Formula  Symmetry  System  lab value  Functional  Remark  Result
tetragonal rutile tin dioxide  -  -0.8% uniaxial deformation along [110]  SnO2 (P42/mnm): band gap = 3.7 eV (n-type)  DFT (LDA)  -  computed VBM–CBM gap 0.86 eV
orthorhombic HgMg2Se2Te  Cmc21, #36  -  -  hybrid DFT (HSE06)  -  density 5.044 g cm⁻³; mean nearest-neighbor separation 2.635 Å; cell parameter a 13.12 Å; lattice parameter b 7.529 Å; length of lattice vector c 7.127 Å; mean Hg-site bond distance (CN = 4) 2.763 Å
monoclinic Ta2VScO8  P2, #3  under biaxial strain of +3% in the (001) plane, other dimensions fixed  -  DFT (PBEsol)  -  DOS within ~0.4 eV of EF 0.307 states/eV per atom; spin polarisation in the vicinity of the Fermi level 99.99 %; max. atomic spin moment ms 1.787 μ_B; energy relative to the unstrained structure 26.17 meV atom⁻¹; ⟨σ∥⟩ (tension positive) 12.14 GPa
orthorhombic iodine pentafluoride (IF5)  Cmc21, #36  pressurized to 4 GPa  -  CAM-B3LYP  -  computed direct band gap 9.228 eV
rhombohedral InHgSbSe  R3m, #160  -  -  DFT (PBEsol)  without LO-TO splitting  ω_max(Γ) 188 cm-1
monoclinic Al7NiRh2Ru4  C2/m, #12  pressurized to 3 GPa  -  DFT (PBEsol)  -  DOS within ~0.4 eV of EF 0.327 states/eV per atom
wolframite indium niobate  -  biaxial ε∥ = +2%, (001) plane  unstrained InNbO4 (P2/c): volume = 11.96 Å³/atom (diffraction)  PET-MAD-S 1.6 (machine-learned potential)  -  volume 12.3 Å³/atom
SrPtZnAs2  I-4m2  -  -  DFT (LDA)  -  DOS within ~0.2 eV of EF 0.411 states/eV per atom
rhombohedral NiMo2W  R-3m, #166  -  -  DFT (r2SCAN)  -  density 12.25 g cm⁻³; mean nearest-neighbor separation 2.667 Å; cell parameter a 2.712 Å; length of lattice vector c 27.75 Å; mean W-site bond distance (CN = 12) 2.824 Å
triclinic C18H4F4N4Se4  P-1, #2  -  -  r²SCAN+D3(BJ)  -  volume 12.7 Å³/atom
beta-tin monoselenide  -  biaxial ε∥ = -1.5%, (001) plane  -  DFT (r2SCAN)  doubtful: the gap is so narrow that the bands may be inverted  CBM effective mass 0.18 m₀
BaGdO6I  P312  -  -  SevenNet-0 (machine-learned potential)  -  min. optical phonon freq. at Γ (imag. as negative) 53.62 cm-1
orthorhombic Rb4O8ICl3  Imm2, #44  +1% uniaxial deformation along [010]  -  DFT (r2SCAN)  -  volume 20.6 Å³/atom
SiCl2F3Br  Cmce  at 0.5 GPa  -  rVV10  -  volume 20.3 Å³/atom
orthorhombic HgMg2SSe2  Cmc21, #36  -  -  DFT (PBEsol)  -  cell parameter a 12.54 Å; lattice parameter b 7.242 Å; length of lattice vector c 6.823 Å; density 4.710 g cm⁻³; mean nearest-neighbor separation 2.501 Å
triclinic C6H5IN2  P-1, #2  pressurized to 4 GPa  -  HSE06+D3  -  computed direct band gap 2.168 eV
monoclinic Sn2ZnMgP4O16  C2/m, #12  biaxial ε∥ = -1.5%, (001) plane  -  DFT (PBEsol)  -  CBM effective mass 0.48 m₀
TiCo  Pm-3m  -  -  LDA (VWN)  doubtful  magnetic moment per atom 0.00 μB/atom
orthorhombic Si3GeC4  Amm2, #38  pressurized to 12 GPa  -  MACE-MPA-0 (machine-learned potential)  -  volume 10.9 Å³/atom
Pd2BiTe  P-6m2  +1.2% uniaxial strain along [1-100]  -  DFT (r2SCAN)  -  DOS within ~0.2 eV of EF 0.484 states/eV per atom; average band velocity magnitude at EF 6.122 10⁵ m/s; energy relative to the unstrained structure 0.608 meV atom⁻¹; uniaxial stress (+ tensile, − compressive) 0.734 GPa
orthorhombic SnSi6C3Ge4  Imm2, #44  -  -  PET-OMAD-S (machine-learned potential)  -  shear modulus (VRH average) 19.97 GPa; Young's modulus (Voigt–Reuss–Hill average) 56.47 GPa; Hill-averaged Poisson ratio 0.414; theoretical Vickers hardness (Hv, empirical model) 3.015 GPa; longitudinal wave velocity of the polycrystalline aggregate 5.572 km s⁻¹; transverse elastic wave velocity in the polycrystal 2.135 km s⁻¹
monoclinic In4AuCu2  C2/m, #12  -  -  SevenNet-l3i5 (machine-learned potential)  -  volume 21.5 Å³/atom
tetragonal Al2PdIr2MnTi2  P-4m2, #115  -  -  hybrid DFT (HSE06)  -  computed VBM–CBM gap 0.00 eV
Au4InGaAl2S8  Amm2  -  -  DFT (PBEsol)  -  E_form -0.44 eV/atom